First-principles data

1. antifluorite dimagnesium silicide, r2SCAN-optimized structure: QSGW computed band gap Eg 0.88 eV [experiment: band gap 0.77 eV (extrapolated to 0 K)]
2. cubic cobalt diselenide (No. 205): revPBE compressional wave velocity vp 4.88 km s⁻¹, transverse sound speed cT 2.87 km s⁻¹, Debye temperature (ΘD) 368 K [experiment: Debye temperature 345 K (calorimetric, low-temperature specific heat)]
3. alpha-lithium iridate: vdW-DF3-opt2 (remark: the same as without the splitting, since it is a metal in vdW-DF3-opt2) highest zone-centre mode frequency (LO/TO splitting included) 598 1/cm
4. orthorhombic dicalcium germanide: vdW-DF2 computed Eg^dir 0.49 eV